Simulation summary

1. Co1 Fe1 O4 (space group Imm2, orthorhombic): GGA-PBEsol average volume per atom 8.5 Å³/atom
2. Sr2NiO3Br (space group P4/nmm): PET-OMat-S (machine-learned potential) average volume per atom 18.0 Å³/atom
3. Ge5 Nb2 Si1 Ta1 (space group C2, monoclinic), -2.4% biaxial strain parallel to (001): HSE06 average volume per atom 15.1 Å³/atom
4. Co1 Ni1 P1 (space group P4/nmm, tetragonal), +1.5% biaxial strain parallel to (100): r²SCAN average volume per atom 10.8 Å³/atom
5. Ni2 O4 Si1 (space group Fd-3m, cubic): r²SCAN average volume per atom 9.3 Å³/atom [measured: volume = 9.30 Å³/atom (293 K, diffraction)]
6. Ni1 Pd2 Ru1 Si4 (space group Pm, monoclinic): LDA average volume per atom 13.3 Å³/atom
7. LiZrCoSi (space group F-43m): MACE-MPA-0+D3(BJ) (machine-learned potential) average volume per atom 12.7 Å³/atom
8. Pt8 Ti1 (space group I4/mmm, tetragonal): GFN1-xTB (tight binding) average volume per atom 16.8 Å³/atom [measured: volume = 14.96 Å³/atom (diffraction)]
9. NpOs2 (space group Fd-3m): r²SCAN average volume per atom 17.9 Å³/atom [measured: volume = 17.78 Å³/atom (diffraction)]
10. As4 Ti1 (space group Cmmm, orthorhombic): r2SCAN+D3(BJ) average volume per atom 19.4 Å³/atom
11. alpha-CF4: LDA average volume per atom 11.0 Å³/atom [measured: volume = 13.32 Å³/atom (diffraction)]
12. Bi1 Sb1 Sc2 Te6 (space group Cm, monoclinic): r2SCAN+D3(BJ) average volume per atom 31.6 Å³/atom
13. Ag1 La2 Lu1 (space group I4/mmm, tetragonal): GGA-PBEsol average volume per atom 28.0 Å³/atom
14. Ga1 Pd8 Ru2 (space group C2/m, monoclinic): PET-OMat-S (machine-learned potential) average volume per atom 14.9 Å³/atom
15. Ca2 Ir1 O4 (space group I4/mmm, tetragonal): MACE-MPA-0 (machine-learned potential) average volume per atom 13.1 Å³/atom [measured: Ca2 Ir1 O4 (P-62m): volume = 11.70 Å³/atom (diffraction)]
16. In2 Ti1 Zn1 (space group P4/mmm, tetragonal): TM average volume per atom 18.1 Å³/atom